LiLuNiPb [F-43m]
functional: DFT (PBEsol)
average volume per atom: 16.9 A^3/atom

titanium(III) oxide chloride (TiOCl) [#59], -2.25% [010] uniaxial strain
functional: r2SCAN+D3(BJ)
cell length a: 3.238 Å
length of lattice vector b: 3.899 Å
cell length c: 7.535 Å
volumetric mass density: 3.467 g/cc
mean nearest-neighbour distance: 2.103 Å
minimum first-shell coordination distance d_min of Ti: 1.954 Å
measured: TiOCl (Pmmn): a = 3.354 Å (295 K, powder X-ray Rietveld refinement, on the paper's own axes); unstrained TiOCl (orthorhombic, Pmmn): density = 3.14 g/cm³

B2O6PtSr [#148], (0001) in-plane biaxial strain of -3.6%
functional: mBJ
hole effective mass (harmonic mean over directions): 3.382 m0

C5FeO5 [#15], under an applied pressure of 1.5 GPa
functional: HSE06+D3
calculated bandgap energy: 4.79 eV

Au3BrSe3Te [#160], with the lattice vectors of Ag3TeSe3Br
functional: DFT (PBEsol)
DOS within ~0.2 eV of EF: 0.075 states/eV per atom

Fe3Ni [#65]
functional: WC
magnetization M: 1.84 μB/atom

Co6RhNi [Pmm2]
functional: PBEsol+DMFT
long-time d-shell moment in the paramagnet (maximum over sites): 0.852 μ_B
largest instantaneous d-shell magnetic moment: 1.648 μ_B
QP mass enhancement: 2.159

B3InN4 [#38]
functional: optB88-vdW
hole effective mass (harmonic mean over directions): 0.445 m0

Ti2SiGeO8 [I-4m2], on the lattice of Zr2SiGeO8
functional: TPSS
threshold energy for strong absorption (10 per micrometer): 2.516 eV
reflectivity at 589 nm: 24.93 %
refractive index at 589 nm: 2.994
Im(ñ) at 589 nm: 0.005
refractive index at 193 nm: 1.112
Im(ñ) at 193 nm: 1.568

C2PbSiTi4 [#187]
functional: HSE12s
remark: without LO-TO splitting
highest-frequency Γ mode without LO–TO splitting: 640 cm⁻¹

Hg5Se5SnTe [#10], under an applied pressure of 3 GPa
functional: DFT (PBEsol)
calculated bandgap energy: 0.00 eV

NaCl-type erbium monophosphide, under biaxial strain of +3.6% in the (110) plane, other dimensions fixed
functional: WC
remark: not the ground state; doubtful: the run may have ended in a false, metastable or unconverged electronic or spin state
magnetization M: 1.39 μB/atom

CoMo2Ru [#123]
functional: MACE-MPA-0 (machine-learned potential)
remark: without LO-TO splitting
highest-frequency Γ mode without LO–TO splitting: 182 cm⁻¹

AgCo2In4Ti4 [#10]
functional: BEEF-vdW
average volume per atom: 18.2 A^3/atom

La3Lu2O9Y [#156], (10-10) in-plane biaxial strain of -2%
functional: DFT (PBEsol)
average volume per atom: 14.2 A^3/atom

Au3Mn [#139]
functional: HSE06 hybrid DFT
remark: not the ground state
calculated bandgap energy: 0.00 eV